1. Ca2MgSi2O7 (space group P-421m): vdW-DF3-opt2 single-crystal elastic constant C33 159 GPa, single-crystal elastic constant C44 28.2 GPa, single-crystal elastic constant C66 60.0 GPa; vs lab value: C33 151 GPa (295 K, piezoelectric resonance), C44 30 GPa (295 K, piezoelectric resonance), C66 54 GPa (295 K, piezoelectric resonance)
2. cubic Nb (space group Im-3m): vdW-DF3-opt2 single-crystal elastic constant C33 254 GPa, single-crystal elastic constant C44 13.4 GPa, single-crystal elastic constant C66 13.4 GPa; vs lab value: C44 28.4 GPa (single crystal, 298 K)
3. rhombohedral Al1 O3 Pr1 (space group R-3c): revPBE+D3 single-crystal elastic constant C33 397 GPa, single-crystal elastic constant C44 121 GPa, single-crystal elastic constant C66 108 GPa
4. galena (PbS) (space group Fm-3m): SCAN single-crystal elastic constant C33 138 GPa, single-crystal elastic constant C44 21.6 GPa, single-crystal elastic constant C66 21.6 GPa; vs lab value: C44 25 GPa (galena, single crystal, 298 K)
5. Ti3SiC2 MAX phase: vdW-DF3-opt2 single-crystal elastic constant C33 360 GPa, single-crystal elastic constant C44 157 GPa, single-crystal elastic constant C66 141 GPa
6. powellite (CaMoO4): r2SCAN0 single-crystal elastic constant C33 138 GPa, single-crystal elastic constant C44 39.2 GPa, single-crystal elastic constant C66 49.2 GPa; vs lab value: C33 126 GPa (single crystal, 293 K), C44 36.9 GPa (tetragonal 4/m, single crystal), C66 46.1 GPa (single crystal, 293 K)
7. orthorhombic Ba1 F4 Mn1 (space group Cmc2_1): SCAN single-crystal elastic constant C33 66.4 GPa, single-crystal elastic constant C44 20.9 GPa, single-crystal elastic constant C66 24.0 GPa
8. hcp Zn (space group P6_3/mmc): revTPSS single-crystal elastic constant C33 90.3 GPa, single-crystal elastic constant C44 46.7 GPa, single-crystal elastic constant C66 61.2 GPa; vs lab value: C33 63.5 GPa (hexagonal, single crystal, 298 K), C44 39.6 GPa (hcp (Mg type), single crystal), C66 63.6 GPa (hexagonal, single crystal, 298 K)
9. pyrochlore-type La2Zr2O7: r2SCAN+rVV10 single-crystal elastic constant C33 286 GPa, single-crystal elastic constant C44 94.9 GPa, single-crystal elastic constant C66 94.9 GPa
10. Ta4AlC3 MAX phase: optB86b-vdW single-crystal elastic constant C33 423 GPa, single-crystal elastic constant C44 145 GPa, single-crystal elastic constant C66 164 GPa
11. chalcopyrite CuAlS2 (space group I-42d): SCAN single-crystal elastic constant C33 126 GPa, single-crystal elastic constant C44 54.1 GPa, single-crystal elastic constant C66 53.3 GPa
12. alpha-AgGaO2 (space group R-3m): MS2 single-crystal elastic constant C33 434 GPa, single-crystal elastic constant C44 15.6 GPa, single-crystal elastic constant C66 80.4 GPa
13. rock-salt ZrN: HSE single-crystal elastic constant C33 577 GPa, single-crystal elastic constant C44 132 GPa, single-crystal elastic constant C66 132 GPa; vs lab value: C44 138 GPa (rock salt)
14. hcp Tc (space group P6_3/mmc): AM05 single-crystal elastic constant C33 600 GPa, single-crystal elastic constant C44 140 GPa, single-crystal elastic constant C66 142 GPa
15. ZrSi2 (space group Cmcm): revPBE single-crystal elastic constant C33 269 GPa, single-crystal elastic constant C44 101 GPa, single-crystal elastic constant C66 104 GPa
16. Nb2AlC MAX phase (space group P6_3/mmc): HSE06+D3 single-crystal elastic constant C33 350 GPa, single-crystal elastic constant C44 174 GPa, single-crystal elastic constant C66 116 GPa